First-principles data

With DFT-r2SCAN, we obtain for Hf4CuP (P4/mcc) a bulk modulus K of 142 GPa. With DFT-r2SCAN, we obtain for LaMn2Pt3 (P6/mmm) a bulk modulus K of 143 GPa. With DFT-r2SCAN, we obtain for ThRu2B2 (Fddd) a bulk modulus K of 203 GPa. Calculations on PuAs (Fm-3m) with r²SCAN+rVV10 yield a bulk modulus K of 68 GPa. In experiments on it, the bulk modulus is 69 GPa. Calculations on VO2 (C2/c) with r²SCAN+U yield a bulk modulus K of 102 GPa. Measurements on VO2 (monoclinic M1, P21/c) find a bulk modulus of 213 GPa (300 K, high-pressure powder XRD). With DFT-r2SCAN, we obtain for LaFeAs2 (Pmma) a bulk modulus K of 85 GPa. With DFT-r2SCAN, we obtain for Nb7Mo (P4/mmm) a bulk modulus K of 186 GPa. Calculations on Sn(SeO3)2 (Pa-3) with DFT-r2SCAN yield a bulk modulus K of 41 GPa. With DFT-r2SCAN, we obtain for MnRhTiS4 (Cm) a bulk modulus K of 79 GPa. With DFT-r2SCAN, we obtain for ZrCoP (Pnma) a bulk modulus K of 206 GPa. Calculations on Sr2Pd6P3 (P-62m) with DFT-r2SCAN yield a bulk modulus K of 111 GPa. Calculations on Sr2InGeS5 (Cmc2_1) with DFT-r2SCAN yield a bulk modulus K of 48 GPa.